Simulation summary

| Formula | Symmetry | Case | Theory | Remark | Result | lab value |
|---|---|---|---|---|---|---|
| BaCu2P2 | P4/nmm | -1.5% biaxial strain in the (001) plane | GGA-PBEsol | doubtful | energy relative to the unstrained cell 3.743 meV/atom | - |
| Ru3Ni | Cmmm | on the lattice of Fe3Ni | DFT-LDA | - | density of states within about 0.2 eV of the Fermi level 1.374 states/eV per atom; mean Fermi velocity 3.149 10⁵ m/s | - |
| TaP | I41md | -1% uniaxial strain along [001] | SCAN+rVV10 | - | energy relative to the unstrained cell 1.327 meV/atom; uniaxial stress, positive in tension -2.689 GPa | - |
| PbSi5CGe5 | P3m1, no. 156 | - | HSE06 hybrid DFT | - | density of states within about 0.4 eV of the Fermi level 0.108 states/eV per atom | - |
| Co3CuInBi | P3m1, no. 156 | - | vdW-DF-cx | - | formation energy 0.39 eV/atom | - |
| VS | Cmcm | on the lattice of VSe | GGA-PBEsol | - | mean distance to the nearest neighbour 2.533 Å; mean distance from the S site to its 6 nearest neighbours 2.565 Å | - |
| ordered Mo0.5W0.5N2 | P-6m2, no. 187 | +1% (11-20) biaxial strain | r2SCAN meta-GGA | - | theoretical smallest direct gap 1.124 eV | - |
| CrNb9 | P4/mmm | - | SevenNet-l3i5 (machine-learned potential) | - | lowest optical phonon at the zone centre (negative if imaginary) 21.52 cm⁻¹ | - |
| ordered Cd0.2Mg0.8S0.6Te0.4 | Imm2, no. 44 | - | GGA-PBEsol | - | volume 26.7 Å³/atom | - |
| TaW3 | Immm, no. 71 | -3% (100) biaxial strain | r2SCAN meta-GGA | - | longest distance from W to its first shell of neighbours 2.763 Å; strain normal to the (100) plane 2.562 % | - |
| Ag2CdSiSSe3 | Cm, no. 8 | - | M06 | - | theoretical smallest direct gap 2.103 eV | - |
| CeIr3 | R-3m | +0.8% uniaxial strain along [11-20] | PET-OMat-S (machine-learned potential) | - | volume 18.1 Å³/atom | unstrained CeIr3 (R-3m): volume 17.65 Å³/atom (diffraction) |
| PF3 | Ama2, no. 40 | - | GW (G0W0 from HSE06) | - | theoretical smallest direct gap 10.88 eV; median energy of the optical transitions 17.77 eV | - |
| BaLa5S8 | I-4 | - | SevenNet-0 (machine-learned potential) | - | volume 24.9 Å³/atom | - |
| theta-Al2O3 | - | under uniaxial strain of +3.6% in the [100] direction | BEEF-vdW | - | mean electron effective mass 0.38 m_e | - |
| PbMgSn2S4 | Cmmm, no. 65 | - | GGA-PBEsol | - | formation energy -0.70 eV/atom | - |
| Zr2NiPt | Pmc2_1, no. 26 | - | r2SCAN meta-GGA | - | lattice constant a 4.233 Å; lattice constant b 5.331 Å; lattice constant c 6.366 Å; density 10.09 g/cm³; mean distance to the nearest neighbour 2.694 Å | - |
| RbBe4As3 | P4/mmm, no. 123 | - | HSE06 hybrid DFT | - | theoretical band gap 1.08 eV | - |
| CrCu2ZnN | P4/mmm, no. 123 | - | GGA-PBEsol | - | net magnetic moment 0.25 μB/atom | - |
| HfV2WO10 | P4, no. 75 | at 10 GPa | HSE06 hybrid DFT | - | volume 11.7 Å³/atom | - |
| ordered Ba0.5Ca0.5Te | P4/mmm, no. 123 | - | HSE06 hybrid DFT | - | theoretical band gap 2.32 eV | - |
| Ni5Cu2Sn | I4/mmm | - | SevenNet-0 (machine-learned potential) | - | elastic constant C44 77.90 GPa; Poisson's ratio (Hill average) 0.358; longitudinal speed of sound in a polycrystal 5.215 km/s; transverse speed of sound in a polycrystal 2.451 km/s; elastic Debye temperature 356.8 K | - |
| Pt5Cu | P-62m | - | MGGAC | - | density of states within about 0.2 eV of the Fermi level 1.558 states/eV per atom | - |
| RbCl2 | I4/mmm, no. 139 | +3% (110) biaxial strain | HSE06 hybrid DFT | doubtful: two programs disagree under PBEsol | hole mass (harmonic mean over directions) 2.124 m_e | - |
| AgGaSe2 | Ama2 | - | r2SCAN meta-GGA | - | density of states within about 0.4 eV of the Fermi level 0.144 states/eV per atom | - |
| SbNS2F6 | C2/m, no. 12 | at 2 GPa | rev-vdW-DF2 | - | volume 15.3 Å³/atom | - |
| Tl2NiSnTe4 | I-42m, no. 121 | - | GGA-PBEsol | doubtful: it relaxed to a cell whose proportions differ from the given one's by over 8% | largest spin moment on one atom 0.457 μB | - |
| hcp Lu | - | under uniaxial strain of -0.75% in the [11-20] direction | HSE06 hybrid DFT | - | volume 30.5 Å³/atom | unstrained Lu (P63/mmc): volume 29.69 Å³/atom (diffraction) |
| MoIrCo5Al | Amm2, no. 38 | - | MACE-MPA-0 (machine-learned potential) | - | volume 12.1 Å³/atom | - |
| TaV5O12 | C2/m | - | GGA-PBEsol | - | density of states within about 0.4 eV of the Fermi level 0.491 states/eV per atom; spin polarisation near the Fermi level 78.08 %; largest spin moment on one atom 1.226 μB | - |
| Au3Cu7 | C2/m, no. 12 | +2.4% strain along the [100] axis, no transverse cell relaxation | r2SCAN meta-GGA | - | mean distance to the nearest neighbour 2.634 Å; shortest distance from Au to its first shell of neighbours 2.607 Å; longest distance from Au to its first shell of neighbours 2.839 Å | - |
| Ba2ScBiHf2O9 | Cmmm | - | SevenNet-0+D3(BJ) (machine-learned potential) | without LO-TO splitting | highest zone-center phonon frequency 751 cm-1 | - |